First-principles data

When CsBeAsO4 (space group Pna21) is calculated with DFT-r2SCAN, the high-frequency edge of the phonon DOS is 1031 1/cm, the highest zone-center longitudinal optical phonon frequency is 1031 1/cm, the mean phonon frequency is 413 1/cm, the first-moment Debye temperature is 792 K, the width of the largest phonon bandgap is 146 1/cm and the vibrational zero-point energy is 76.8 meV/atom.
When H$_5$Rb$_3$Zn (space group I4/mcm, No. 140) is calculated with DFT-r2SCAN, the high-frequency edge of the phonon DOS is 1549 1/cm, the mean phonon frequency is 486 1/cm, the first-moment Debye temperature is 932 K, the width of the largest phonon bandgap is 687 1/cm, the vibrational zero-point energy is 90.3 meV/atom and the c$_V$(298 K) is 0.460 J/g·K.
We ran DFT-r2SCAN on Al$_3$Co$_2$Mn (space group P4/mmm, No. 123) and found that its high-frequency edge of the phonon DOS is 418 1/cm, its mean phonon frequency is 269 1/cm, its first-moment Debye temperature is 516 K, its width of the largest phonon bandgap is 27 1/cm, its vibrational zero-point energy is 50.0 meV/atom and its c$_V$(298 K) is 0.509 J/g·K.
As measured, AlCo (Pm-3m) has a Debye temperature of 630 K (calorimetric, adiabatic low-temperature calorimetry). When B2 AlCo is calculated with DFT-r2SCAN, the high-frequency edge of the phonon DOS is 438 1/cm, the mean phonon frequency is 283 1/cm, the first-moment Debye temperature is 543 K, the width of the largest phonon bandgap is 29 1/cm, the vibrational zero-point energy is 52.6 meV/atom and the c$_V$(298 K) is 0.494 J/g·K.